Compound & Space group & System & measured & Functional & Remark & Result \\
\hline
Li3Mg2SbO6 & C2/m & - & - & DFT-HSE06 & - & theoretical energy band gap 5.75 eV \\
YSBr & Pmmn & (001) surface & - & r2SCAN+rVV10 & - & electron affinity Eea calculated with a semilocal XC functional 4.02 eV; ionisation energy I at the semilocal level 7.23 eV \\
Nb3Se4 & P63/m & - & volume = 21.48 Å³/atom (diffraction) & DFT-PBEsol & - & atomic volume 21.2 Å3/atom \\
Se7TeZn8 & F-43m, No. 216 & (110) facet & - & DFT-r2SCAN & - & electron affinity Eea calculated with a semilocal XC functional 4.25 eV; ionisation energy I at the semilocal level 5.78 eV \\
elpasolite Cl6Cs2LiY & Fm-3m, No. 225 & - & - & r2SCAN+U, at the ground state's structure & - & estimated depth of the Ce³⁺ 5d level below the conduction band edge 1.30 eV \\
BMnY & P4/nmm, No. 129 & - & - & DFT-r2SCAN & another defect is cheaper & formation energy E_f of the most favorable swap defect between two different elements 2.81 eV \\
CaPdSn2 & Cmcm & - & - & DFT-r2SCAN & - & atomic volume 23.2 Å3/atom \\
Al3O7SmSr & Cmm2, No. 35 & - & - & DFT-r2SCAN & - & bulk modulus K 120 GPa \\
Bi2La3Te & Immm, No. 71 & - & - & DFT-r2SCAN & - & bulk modulus K 53 GPa \\
C49 HfSi2 & - & substrate: Si(001) & - & DFT-r2SCAN & - & epitaxial strain on Si(001) (best simple match) 5.7 %; area of the smallest cell lattice-matched to silicon (001) to within 2% 119 Å² \\
AsCNb2 MAX phase & - & - & - & DFT-r2SCAN & - & magnetic moment 0.00 μB per atom \\
SrPb3S4 & R-3m & - & - & DFT-HSE06 & - & formation energy -1.00 eV atom⁻¹ \\
As3In4P & Pmm2, No. 25 & interstitial Mn atom & - & r2SCAN+rVV10 & with one In atom pushed out of its site & volume occupied by a single inserted Mn atom 17.0 Å3 \\
CaO6SnTe & P312, No. 149 & - & - & G0W0 with spin-orbit coupling & - & theoretical energy band gap 5.45 eV \\
Cd4HgS5 & Cmc2_1, No. 36 & - & - & DFT-r2SCAN & - & bulk modulus K 60 GPa \\
Ag3GeP7 & P2_1/m, No. 11 & - & - & DFT-r2SCAN & - & formation energy -0.06 eV atom⁻¹ \\